Within r²SCAN, In₃₀MoO₃₂Zn in P4mm (remark: the magnetic order is undecided) is found to have a net spin moment of 0.0 Bohr magnetons per atom.
F₁₀RbY₃ in Fm-3m was studied in G0W0@r²SCAN, where its calculated G0W0 band gap equals 11.26 eV.
Within r²SCAN, Ir₃NiSi₄ in R3 (spin polarization neglected) is found to have a ρ_calc of 12.12 g/cm³, a cohesive energy of the solid of 6.13 eV/atom and a total DOS at the Fermi energy of 0.276 per eV per atom.
Ho6AsP4 in Cmcm was studied in r²SCAN, where its average volume per atom equals 23 Å³/atom.
B₂Ba₂MgO₆ in R-3m was studied in PBE0, where its PBE0 band gap equals 7.48 eV.
the CdCl₂FH₃O (0001) surface in P-3m1 was studied in HSE06, as a correction to r²SCAN+rVV10, where its E_vac − E_VBM (HSE06) equals 8.85 eV and its E_vac − E_CBM (HSE06, most stable face) equals 3.81 eV.
Within r²SCAN, the Pd₃₀Rh₆Te₂₃ (001) surface in P1 (remark: on the first side of (001), next to Pd) is found to have a r2SCAN H₂S(g) dissociative chemisorption barrier of 0.08 eV, a H₂S dissociation barrier relative to the adsorbed molecule at the r2SCAN level of 0.62 eV, a r2SCAN TS energy for H₂S dissociation relative to the gas-phase molecule and clean surface of 0.08 eV and a final-state energy for H₂S dissociation onto adjacent sites (r2SCAN) of -0.14 eV.
Within r²SCAN, KPt4Si4 in I422 is found to have an average volume per atom of 18 Å³/atom.
Within r²SCAN, O₈PbSn₃ in Cmmm is found to have a ΔEf of -1.6 eV/atom.
Within RPA, on RPBE's structures, the AgIrPr₂ (001) surface in P4/mmm is found to have a RPA adsorption energy of H of -0.47 eV.
Within r²SCAN+rVV10, Ta4TeS7 in P63mc is found to have a maximum on-site magnetic moment of 0.23 Bohr magnetons, a net magnetization of 0.00 T, an abs((N_↑ − N_↓)/(N_↑ + N_↓)) at EF of 0.00 % and a ferromagnetic stabilization energy relative to the lowest competing magnetic order of -14 meV per magnetic atom.
Within r²SCAN, Co₅Pa in F-43m is found to have a net spin moment of 1.0 Bohr magnetons per atom.
Within evGW0, HfLaO₆Ta in P2₁2₁2₁ is found to have a calculated bandgap of 6.7 eV.
AlCu₃Hf₅Ir₂Sn₄ in P1 was studied in r²SCAN, where its calculated bandgap equals 0.3 eV.
Within r²SCAN, Fe₂InRe in Cmcm is found to have a mean surface energy of the equilibrium morphology of 0.74 J/m2, a fraction of the Wulff shape covered by the predominant {hkl} family of 74 %, a flatness of the Wulff construction of 5.25, an elongation of the equilibrium morphology of 1, a sphericity (Wulff construction) of 0.60 and a nanoparticle formation energy (size 5 nm) of 0.205 eV/atom.
Within r²SCAN+rVV10, the MgRb₂Se₂SiTe₂ (101) surface in P2₁2₁2 is found to have an ionization energy (IE) calculated with a semilocal XC functional of 4.02 eV and a semilocal EA of 1.75 eV.
Within r²SCAN+D4, bismuth oxytelluride (Bi₂O₂Te) in I4/mmm is found to have an average volume per atom of 20 Å³/atom.
NaCuO2 in Pnnm was studied in a learned potential, on a structure that the potential relaxed and DFT didn't, where its volume after relaxation with a machine-learning interatomic potential instead of DFT equals 11.23 Å³/atom, its MLIP formation energy (MLIP-relaxed structure, no DFT relaxation) equals -1.110 eV/atom and its ΔE_MLIP vs. competing phases (MLIP-relaxed, not DFT-relaxed) equals 30 meV per atom. In experiments on NaCuO2 (C2/m), the volume is 11.44 Å³/atom (diffraction).
Within r²SCAN, CdN₃₀Pm₃₀S in R-3 is found to have a ΔEf of -1.6 eV/atom.
Within r²SCAN, TiB2 in P-3m1 is found to have an average volume per atom of 9 Å³/atom. When TiB2 (P6/mmm) is measured, the volume is 8.59 Å³/atom (diffraction).
Within RPA on RPBE's orbitals, for r²SCAN+rVV10's lowest face, eta-TiNi3 in P63/mmc is found to have an E_surf (RPA) of 2.62 J/m2.
Within r²SCAN+rVV10, ordered K₀.₅Na₀.₅SrIr₃Si₃ in P4mm is found to have a rigidity modulus of 50 GPa and a tensile modulus of 121 GPa.
GeNiPd₂Si₂ in Pnma (spin polarization neglected) was studied in r²SCAN, where its average volume per atom equals 14 Å³/atom.
Within r²SCANh, IrO₄₀SbSn₁₄Ti₄ in P-1 is found to have an average volume per atom of 12 Å³/atom.
Br₄CdPb in P2/c was studied in r²SCAN+rVV10, where its rigidity modulus equals 10 GPa and its tensile modulus equals 26 GPa.
Th5Ni2Sb4Te4 in I-4 was studied in r²SCAN+rVV10, where its calculated bandgap equals 0.3 eV.
Mg₂O₅Sc₂ in C2/c was studied in r²SCAN, where its ΔEf equals -3.4 eV/atom.
The (100) surface of Ag3Cu4O8 in P-1 (slab: large) was studied in r²SCAN, where its r²SCAN ΔE_ads(F) equals 1.83 eV.
dititanium carbide (Ti₂C) in Fd-3m was studied in r²SCAN, where its bulk modulus B equals 148 GPa.
Hf11WN16 in P-4 was studied in HSE, where its average volume per atom equals 11 Å³/atom.
B₈Ca₂₃HgO₂₄Sb₈ in P-6m2 was studied in r²SCANh, where its net spin moment equals 0.0 Bohr magnetons per atom.
Au₄RbY₂ in I4/mmm was studied in r²SCAN, where its ΔEf equals -0.7 eV/atom.